Computed values

Q: What does PET-MAD-S 1.6 (machine-learned potential) give for CuAuRe2O8 [I-4]?
A: The mean atomic volume is 14 Å^3/atom.

Task: estimate the PBEsol result for Tl2Cu2SnS4 [Ibam] (+2.4% biaxial strain in the (100) plane).
Answer: mean atomic volume 22 Å^3/atom
When unstrained Tl2Cu2SnS4 (Ibam) is measured, the volume is 22.58 Å³/atom (175 K, diffraction).

Task: estimate the RPBE+D3 result for MgCdZn2S4 [Pm].
Answer: mean atomic volume 22 Å^3/atom

Task: estimate the PBEsol result for B1 lanthanum monoarsenide (+1% uniaxial strain along [111]).
Answer: mean atomic volume 29 Å^3/atom
Experimentally, unstrained LaAs (Fm-3m) has a volume of 28.72 Å³/atom (diffraction).

Task: estimate the PBEsol result for Co₃Pd [Imm2] (spins alternating (100) planes).
Answer: mean atomic volume 12 Å^3/atom

Task: estimate the GFN1-xTB (tight binding) result for GeSi2 [P3m1].
Answer: mean atomic volume 23 Å^3/atom

Task: estimate the MACE-MPA-0 (machine-learned potential) result for GeO₂ (germanium(IV) oxide) [Fddd].
Answer: mean atomic volume 17 Å^3/atom
Measurements on GeO2 (P42/mnm) find a volume of 9.23 Å³/atom (diffraction).

Task: estimate the PET-OMat-S+D3(BJ) (machine-learned potential) result for HgMgTe2 [R3m].
Answer: mean atomic volume 34 Å^3/atom

Task: estimate the MACE-MPA-0 (machine-learned potential) result for Ag2CuO3 [C2/c] (+3% uniaxial strain along [100]).
Answer: mean atomic volume 14 Å^3/atom

Task: estimate the rigid-ion Morse (force field) result for GeTiO4 [P63] (remark: doubtful).
Answer: mean atomic volume 22 Å^3/atom

Task: estimate the SevenNet-0 (machine-learned potential) result for AgInAu₂Sn [P3m1] (at 2 GPa).
Answer: mean atomic volume 22 Å^3/atom

Q: What does PET-OMAD-S+D3(BJ) (machine-learned potential) give for AlB₃N₄ [Pmm2]?
A: The mean atomic volume is 10 Å^3/atom.

Task: estimate the PET-OMat-S (machine-learned potential) result for SnGeSiS6 [Cc] (at 1 GPa).
Answer: mean atomic volume 25 Å^3/atom

Task: estimate the PBEsol result for Hf₃SiO₈ [Cmmm] (Pmmm order).
Answer: mean atomic volume 11 Å^3/atom

Q: What does PET-OMat-S (machine-learned potential) give for Ta₂NbC₃ [P6̄2m]?
A: The mean atomic volume is 12 Å^3/atom.

Task: estimate the r2SCAN result for zinc blende niobium(III) nitride.
Answer: mean atomic volume 13 Å^3/atom
In experiments on NbN (Fm-3m), the volume is 10.52 Å³/atom (diffraction).